Calculated properties

* intermetallic BaCaPdAg (C2): vdW-DF cell volume per atom 30.6 Å³/atom
* Ba₂S₆SiSn (C2): MACE-MPA-0 (machine-learned potential) cell volume per atom 28.2 Å³/atom
* tungsten molybdenum tin sulfide (WMo₂SnS₈) (Pm), two-dimensional (2D) nanosheet, 1-layer slab: r2SCAN+D3(BJ) ΔHf -0.65 eV atom⁻¹
* BrCsHgI₂ (110) surface (P2₁/m), 10.2 Å slab: r²SCAN specific surface energy 0.06 J/m²
* cesium rubidium sodium arsenide (Cs₃RbNa₂As₂) (P3m1): PBEsol K0 12 GPa
* Y4C2Te (P21/m), P substituting for Te, 1 in 4: r²SCAN DOS near EF (about ±0.4 eV) 0.464 states/eV per atom
* lutetium bismuth oxide (Lu₂BiO₂), (101) slab, ca. 7 Å thick, in the ordered crystal's own setting, outermost Lu sites occupied by Y: HSE06 computed band-gap energy 0.00 eV
* mercury zinc telluride (Hg₃Zn₂Te₅) (Imm2), (100) slab, 8.9 Å slab: HSE06 E_vac − E_CBM 3.81 eV
* BaClO₂Sb (100) surface (Cmcm), 5.8 Å slab: sX-LDA computed Eg (direct) 2.847 eV
* intermetallic Pd₂Au₈Al (C2/m): r²SCAN ΔHf -0.15 eV atom⁻¹
* lanthanum aluminum oxide (LaAlO₃) (P2₁/m): HSE06 cell volume per atom 14.0 Å³/atom; vs lab value: LaAlO3 (Pm-3m): volume 11.11 Å³/atom (diffraction)
* intermetallic HfAu₅ (Cmmm): r2SCAN+D3(BJ) DOS near EF (about ±0.2 eV) 0.414 states/eV per atom
* F₅K₂NaOTi (100) surface (I4mm), 5.9 Å slab: r²SCAN E_vac − E_CBM 2.15 eV
* hafnium nickel silicide (HfNiSi) (R-3m): HSE06 computed largest energy gap near the Fermi level 0.362 eV, computed highest occupied to lowest unoccupied eigenvalue gap 0.362 eV
* intermetallic IrRh (Pmmn): MS0 (remark: doubtful) average band velocity magnitude at EF 4.788 10⁵ m/s
* intermetallic Y₂VIr₂Rh (C2/m): LDA (remark: doubtful: it includes the strain energy of another functional's geometry) ΔHf -0.78 eV atom⁻¹
* intermetallic HfNb₂Mo₈ (100) surface (C2/m), 7.8 Å slab: rev-vdW-DF2 DOS near EF (about ±0.2 eV) 1.025 states/eV per atom
* Zr2AlSi2 (C2/c), (010) surface, 5.2 Å film: PBEsol specific surface energy 1.90 J/m²
* rubidium gold carbide (RbAuC₂) (P4/mmm), (110) slab, 9.5 Å slab: r²SCAN specific surface energy 0.16 J/m²
* Ba₄Mo₂OS₇ (C2/m): SOGGA (remark: doubtful: it includes the strain energy of another functional's geometry) ΔE_mix vs. I4/mmm Ba₂MoO₄ and I4/mmm Ba₂MoS₄ -8.483 meV/atom
* nickel arsenide (Ni₅As₂) (C2/c): PBEsol DOS near EF (about ±0.4 eV) 0.664 states/eV per atom
* intermetallic MgGa₈ (I4/mmm): SevenNet-l3i5 (machine-learned potential) (remark: doubtful: it relaxed to a cell whose proportions differ from the given one's by over 8%) c11 44.70 GPa, c12 52.57 GPa, c13 46.49 GPa, c33 46.91 GPa, c44 -2.99 GPa, highest Γ-point phonon frequency of the simulation cell 150.5 cm⁻¹
* Au4AgCu2 (Pbam), Li substituting for Au (12-fold site), 1 in 16: PBEsol energy of substitution -0.93 eV
* IrRh5Al8 (P2/m): r²SCAN density 7.479 g cm⁻³, average nearest-neighbor distance 2.512 angstrom, unit cell dimension a 7.149 angstrom, lattice parameter b 4.192 angstrom, c-axis lattice parameter 7.265 angstrom, β (conventional cell) 109.8 degrees
* intermetallic Zr₃Au₂Al (Fd-3m): N12 ΔHf -0.45 eV atom⁻¹
* Ba₂Bi₂O₂Te₃ (C2/m), neutral Te self-interstitial (Teᵢ), 27-atom supercell, elemental reference states: HSE06 (remark: doubtful: it includes the strain energy of another functional's geometry) formation energy 1.98 eV
* intermetallic CaSc₄Pd₅ (110) surface (P4/mmm), 9.4 Å slab: r2SCAN+D3(BJ)-ATM electron work function 3.41 eV
* lanthanum manganese nitride (La₃Mn₂N₅) (Immm), (100) slab, 5.4 Å slab: HSE06 (remark: not the ground state) largest local spin magnetic moment μ_spin 3.177 Bohr magnetons
* CaCu5-type Co₅Y: LDA DOS near EF (about ±0.4 eV) 1.567 states/eV per atom, spin polarization P close to the Fermi level -57.04 %, largest local spin magnetic moment μ_spin 1.373 Bohr magnetons; vs lab value: ordered moment 1.74 μB (CaCu5 type, for Co, neutron diffraction)
* strontium copper germanide (SrCuGe) (P2₁3): PBEsol ΔHf -0.39 eV atom⁻¹
* AgBi₂FS₃ (P2₁/m), As dopant on a S site (As_S) (6-fold site), 1/12 substitution: r²SCAN energy of substitution 1.55 eV
* Sc₄SeTe₄ (110) surface (C2/m), 7.5 Å slab: r²SCAN DOS near EF (about ±0.2 eV) 0.650 states/eV per atom